Compound	Space group	Case	lab value	Theory	Remark	Result
Mg2Al7(0001)	P-31m	-	-	DFT (PBEsol)	-	specific surface energy 0.81 J/m^2
Pd5AuIn3(10-12)	P63/mcm	-	-	r2SCAN meta-GGA	-	specific surface energy 1.22 J/m^2
Hf2CuSi4(021)	Cmcm	-	-	r2SCAN meta-GGA	-	specific surface energy 1.87 J/m^2
LaPtAl	Pnma	-	-	r2SCAN meta-GGA	-	V/N 21.7 A^3/atom
GdCo4Sn6(101)	I-42m	-	-	RPBE	on (101), with the saddle 0.35 eV below the gas	RPBE energy barrier for dissociative chemisorption of H2O(g) 0.00 eV
K2Pd3S4	Fddd	-	-	r2SCAN+rVV10	-	ρ 4.27 g/cm3; energy relative to competing phases -13 meV/atom; cohesive energy Ec 3.87 eV atom⁻¹
L11 PdPt(02-21)	R-3m	-	-	r2SCAN meta-GGA	-	workfunction 5.32 eV
LaPd2Si2	I4/mmm	-	-	r2SCAN meta-GGA	-	net magnetization 0.00 μB/atom
GdScS3	Pnma	-	-	r2SCAN meta-GGA	-	G 39 GPa; tensile modulus 100 GPa
NaVO2	R-3m	-	NaVO2 (C2/m): ordered moment 0.98 μB (powder, for V)	r2SCAN+U	the magnetic order is undecided	largest atomic magnetic moment 1.52 μ_B; magnetic polarization J 0.00 T
pyrochlore Ho2Sn2O7(111)	-	-	-	r2SCAN meta-GGA	-	specific surface energy 1.36 J/m^2
BiGeTe3	P-31m	-	-	HSE06 hybrid DFT	-	calculated energy gap 1.09 eV
BaZr(AsO4)2	C2/m	-	-	HSE06 hybrid DFT	-	net magnetization 0.00 μB/atom
W31In	Fm-3m	-	-	r2SCAN meta-GGA	-	calculated energy gap 0.00 eV
ordered AgZn2In0.125Ga0.875S4	I-42m	-	-	r2SCANh	-	calculated band gap with SOC 2.64 eV; ρ 4.44 g/cm3; energy relative to competing phases 12 meV/atom
Pr2PtO4	Cmce	neutral O vacancy	-	r2SCAN meta-GGA	4f moments left out	total magnetic moment difference (cell with one vacancy minus perfect cell) 0.00 μ_B
RbAgZrS3	Cmcm	-	-	r2SCAN meta-GGA	-	G 24 GPa; tensile modulus 60 GPa
N6S5	C2/c	-	-	GW (G0W0@r2SCAN)	-	calculated energy gap 4.07 eV
Cs5Bi4	C2/m	-	-	r2SCAN+rVV10	-	bulk modulus B0 13 GPa
Al8SbAs7	F-43m	Cr on Al's site	-	the study of a defect (r2SCAN, against HSE06's band edges)	-	defect formation energy for a midgap Fermi level, minimized over the allowed atomic chemical potentials 1.44 eV; defect formation energy at mid-gap on the lowest-energy site under the most favorable growth conditions 1.44 eV
hexagonal InGaO3	P63/mmc	-	InGaO3 (β-Ga2O3 type, C2/m): band gap 3.3 eV (approximate)	DD-r2SCANH with spin-orbit coupling	-	calculated energy gap 4.34 eV
Cu2HfSn	Fm-3m	-	-	r2SCAN meta-GGA	-	V/N 16.2 A^3/atom
Mn3Ni12Sb	P4/mmm	-	-	r2SCAN meta-GGA	-	largest atomic magnetic moment 3.57 μ_B; magnetic polarization J 1.10 T; magnitude of the spin polarisation P at the Fermi energy 25 %; magnetic energy difference ΔE = E_other − EFM (lowest-energy other order) 5 meV per magnetic atom
Nb3Ga2	P4/mbm	(201) surface	-	r2SCAN meta-GGA	-	specific surface energy 2.33 J/m^2
Ag3InF7	Cm	-	-	r2SCAN+rVV10	-	G 14 GPa; tensile modulus 39 GPa
half-Heusler ZrCoSb(210)	-	spin polarisation off	-	r2SCAN meta-GGA	-	specific surface energy 2.03 J/m^2
LaSc3Se6	P21/m	-	-	r2SCAN meta-GGA	-	ΔEf -2.04 eV atom⁻¹
Li4Zr3O8(111)	C2/m	-	-	r2SCAN+rVV10	from the mean of two faces 0.8 eV apart; a learned potential puts a cut that couldn't be used 0.37 J/m² lower; the crystal distorts in a learned potential	ionisation energy I at the semilocal level 5.85 eV; semilocal EA 2.26 eV
CaZn2Al2(112)	I4/mmm	-	-	r2SCAN meta-GGA	on (112), N next to Al and Ca, H to Ca and Zn	r2SCAN NH3* dissociation barrier 1.29 eV; kinetic barrier to dissociative adsorption of NH3 gas with the r2SCAN meta-GGA 0.48 eV; r2SCAN dissociative adsorption energy of NH3 (adjacent fragments) -0.68 eV; transition-state energy ETS for dissociative adsorption of NH3 (r²SCAN) 0.484 eV
Ta2CN(001)	P4/mmm	-	-	r2SCAN meta-GGA	on the TaN side of (001), N next to Ta, H to N and Ta	r2SCAN NH3* dissociation barrier 1.04 eV; transition-state energy ETS for dissociative adsorption of NH3 (r²SCAN) -0.028 eV
NaNbO3 (phase Q)	-	(100) surface plane	-	r2SCAN meta-GGA	-	E_vac − E_VBM 5.57 eV
Ni2ZrGe	Pnma	-	-	r2SCAN meta-GGA	-	net magnetization 0.00 μB/atom